DFT (r2SCAN) gives a (100)-oriented surface of LaNiAs2 (space group No. 129) (film thickness 9.9 Å) a calculated band gap of 0.00 eV.
SevenNet-0 (machine-learned potential) predicts that rock-salt lanthanum monoarsenide (space group No. 225) has a volume of 29.5 Å³/atom. Measurements on it find a volume of 28.72 Å³/atom (diffraction).
DFT (r2SCAN) gives a hafnium dopant on a lanthanum site (Hf_La) (4-fold site) in La3Rh2 (space group No. 148) (1 out of 18) a substitution energy of 0.60 eV.
DFT (r2SCAN) predicts that a germanium dopant on an aluminum site (Ge_Al) in CrFe2AlB4 (space group No. 47) (1 out of 4) has a substitution energy of 1.77 eV.